When zircon-type lutetium orthophosphate is calculated with LAK, the single-crystal elastic constant C33 is 413 GPa, the single-crystal elastic constant C44 is 87.0 GPa and the single-crystal elastic constant C66 is 24.2 GPa. In experiments on LuPO4 (I41/amd), the C33 is 382 GPa (Brillouin scattering), the C44 is 84.6 GPa (Brillouin scattering) and the C66 is 21.7 GPa (Brillouin scattering). When EuF3 (space group Pnma) is calculated with optB86b-vdW, the cell parameter a is 6.651 angstrom, the unit-cell edge length b is 7.041 angstrom and the cell parameter along the c axis is 4.379 angstrom. In experiments on it, a = 6.616, b = 7.013, c = 4.392 Å (diffraction, on the paper's own axes). When rutile chromium dioxide is calculated with B3LYP, the formation energy per atom is -2.06 eV per atom. Measurements on CrO2 (P42/mnm) find a formation enthalpy of -598 kJ/mol (298 K). When NaCl-type thorium mononitride is calculated with BEEF-vdW, the cell parameter a is 5.186 angstrom. As measured, it has a = 5.159 Å (fcc). When RbInS2 (space group C2/c) is calculated with r2SCAN0, the computed bandgap is 4.27 eV. We ran r2SCAN+D3 on tetragonal RDP and found that its formation energy per atom is -1.98 eV per atom. When it is measured, the formation enthalpy is -1562.9 kJ/mol (298 K). We ran r2SCANh on RbCuZrS<sub>3</sub> (space group Cmcm) and found that its computed min. direct gap is 1.46 eV. In experiments on RbCuZrS3 (Cmcm), the band gap is 1.44 eV (diffuse reflectance). We ran r2SCAN on zinc-blende GaSb (space group F-43m) (remark: of the electrons alone, at long wavelengths) and found that its index of refraction (n) is 3.95 and its Δn is 0.000. Experiment gives it a refractive index of 3.82 (at the band-gap energy).